β-B3Si, Tl_Si center (site 1 of 2), 1 out of 16; evGW0@r2SCAN (remark: doubtful); calculated largest spacing between adjacent energy levels near the Fermi level 0.732 eV; vs experiment: undoped B3Si (Imma): band gap 2.0 eV (diffuse reflectance)
MnFr2Cl4 (space group I4/mmm), neutral V_Mn center, 28-atom simulation cell; HSE06; calculated largest spacing between adjacent energy levels near the Fermi level 2.082 eV; calculated ε(lowest unoccupied) − ε(highest occupied) 1.565 eV; cell spin magnetic moment 3 Bohr magnetons; largest local magnetic moment (spin contribution) 4.598 Bohr magnetons
Mg2C3 (space group C2/m); PBEsol; calculated largest spacing between adjacent energy levels near the Fermi level 1.679 eV; calculated ε(lowest unoccupied) − ε(highest occupied) 1.679 eV
Ni2AgAsO6 (space group R3); HISS; calculated largest spacing between adjacent energy levels near the Fermi level 1.980 eV; calculated ε(lowest unoccupied) − ε(highest occupied) 1.980 eV; largest local magnetic moment (spin contribution) 1.759 Bohr magnetons
scheelite-type BaWO4 (space group I41/a), Ru substituting for W, 10% Ru; HISS; calculated largest spacing between adjacent energy levels near the Fermi level 3.580 eV; calculated ε(lowest unoccupied) − ε(highest occupied) 3.580 eV; cell spin magnetic moment 2 Bohr magnetons; largest local magnetic moment (spin contribution) 1.003 Bohr magnetons
In2Ba2O5 (space group C2/m), K_Ba center, dopant: K, 25%; HSE06; calculated largest spacing between adjacent energy levels near the Fermi level 2.409 eV; calculated ε(lowest unoccupied) − ε(highest occupied) 2.409 eV; cell spin magnetic moment 1 Bohr magnetons; largest local magnetic moment (spin contribution) 0.552 Bohr magnetons; vs experiment: In2Ba2O5 (Ima2): optical gap 2.94 eV (at an unstated temperature, by diffuse reflectance spectroscopy, on a polycrystal)
Pt2Sn2TiSe10, neutral V_Se center (next to 1 Pt and 2 Sn) in a sheet, 30-atom simulation cell; r2SCAN; calculated largest spacing between adjacent energy levels near the Fermi level 0.668 eV; calculated ε(lowest unoccupied) − ε(highest occupied) 0.000 eV
InGa2P3 (space group P2), neutral O interstitial, 24-atom cell; HSE06; calculated largest spacing between adjacent energy levels near the Fermi level 2.028 eV; calculated ε(lowest unoccupied) − ε(highest occupied) 2.028 eV
Zn8S5Te3 (space group P3m1), Cd_Zn center (site 6 of 8), 1 out of 32; optB88-vdW; calculated largest spacing between adjacent energy levels near the Fermi level 0.300 eV; calculated ε(lowest unoccupied) − ε(highest occupied) 0.300 eV
Ca2TeO5 (space group C2/c), neutral Te-on-Ca antisite, 32-atom cell; HSE06; calculated largest spacing between adjacent energy levels near the Fermi level 2.349 eV; calculated ε(lowest unoccupied) − ε(highest occupied) 2.349 eV
SiP (space group P-3m1); HISS; calculated largest spacing between adjacent energy levels near the Fermi level 1.219 eV; calculated ε(lowest unoccupied) − ε(highest occupied) 1.219 eV; vs experiment: SiP (Cmc21): band gap 1.71 eV
CdTe (space group Pmmn); HSE06; calculated largest spacing between adjacent energy levels near the Fermi level 1.542 eV; calculated ε(lowest unoccupied) − ε(highest occupied) 1.542 eV; vs experiment: CdTe (zinc blende, F-43m): band gap 1.5 eV
ThLiNSe (space group R-3m), Na_Li center, 1 out of 8; PBEsol; calculated largest spacing between adjacent energy levels near the Fermi level 1.640 eV; calculated ε(lowest unoccupied) − ε(highest occupied) 1.640 eV
ZnSnSSe, Br_Se center in a sheet, dopant: Br, 11.1%; LDA; calculated largest spacing between adjacent energy levels near the Fermi level 1.229 eV; calculated ε(lowest unoccupied) − ε(highest occupied) 0.000 eV
stannite ZnCu2GeS4, Co_Cu center, 1 out of 10; HSE06 (remark: doubtful); calculated largest spacing between adjacent energy levels near the Fermi level 0.928 eV; vs experiment: undoped ZnCu2GeS4 (stannite, I-42m): band gap 2.25 eV (300 K, direct)
I (space group P2/c); rVV10; calculated largest spacing between adjacent energy levels near the Fermi level 0.695 eV; calculated ε(lowest unoccupied) − ε(highest occupied) 0.695 eV; vs experiment: I2 (orthorhombic): band gap 1.3 eV (approximate value)